WC run on BiTe2 (space group C2/m) finished: near-Fermi-level density of states (DOS, window half-width ≈ 0.2 eV) = 0.277 states/eV per atom
HSE06 run on ZnPb4S4Se (space group P1) finished: computed E_g^dir = 1.686 eV
PET-MAD-S 1.6 (machine-learned potential) run on YPt2Al (space group P63/mmc) finished: stiffness matrix element C44 = 53.80 GPa, Hill-averaged Poisson ratio = 0.300, longitudinal wave speed c_L in a polycrystal = 4.127 km/s, transverse sound velocity v_t of the polycrystalline aggregate = 2.204 km/s, elastic-constant Debye temperature T_D = 275.7 K
optB88-vdW run on TiZr3S4Se4 (space group P3m1) finished: near-Fermi-level density of states (DOS, window half-width ≈ 0.4 eV) = 0.454 states/eV per atom
MACE-MPA-0 (machine-learned potential) run on Ba4As2O (space group I4mm) finished: VRH shear modulus G = 17.59 GPa, E_VRH = 45.03 GPa, stiffness matrix element C11 = 64.82 GPa, stiffness matrix element C12 = 20.60 GPa, stiffness matrix element C13 = 19.39 GPa, stiffness matrix element C33 = 59.55 GPa
r2SCAN+SOC run on Hf3Nb4N7 (space group C2/m) finished: formation energy = -1.52 eV atom⁻¹
rev-vdW-DF2 run on GaSeBr7 (space group Pc), +2% uniaxial strain along [100] finished: volume = 33.5 Å^3/atom [experiment: unstrained GaSeBr7 (Pc): volume 33.69 Å³/atom (208 K, diffraction)]
LDA run on cubic BaVO3 finished: near-Fermi-level density of states (DOS, window half-width ≈ 0.2 eV) = 0.345 states/eV per atom, spin polarization near E_F = 7.10 %
HSE06+D3(BJ) run on C6H15Cl3CuN2O (space group Pna21) finished: total magnetic moment per atom = 0.04 μ_B/atom
r2SCAN+rVV10 run on Ni3AuO (space group Pm-3m) finished: volume = 11.2 Å^3/atom
r²SCAN run on Ag12NiIn3 (space group P4/mmm) finished: cell parameter a = 4.177 Å, lattice constant c = 16.20 Å, density ρ = 9.977 g/cc, mean nearest-neighbour distance = 2.877 Å, minimum first-shell coordination distance d_min of Ni = 2.766 Å, distance from nickel to the furthest atom in its first coordination sphere = 2.953 Å
r²SCAN run on TaPd2Ni (space group I4/mmm) finished: near-Fermi-level density of states (DOS, window half-width ≈ 0.2 eV) = 0.372 states/eV per atom, average Fermi velocity = 4.855 10⁵ m/s, VRH shear modulus G = 97.97 GPa, E_VRH = 258.0 GPa, stiffness matrix element C11 = 314.1 GPa, stiffness matrix element C12 = 212.5 GPa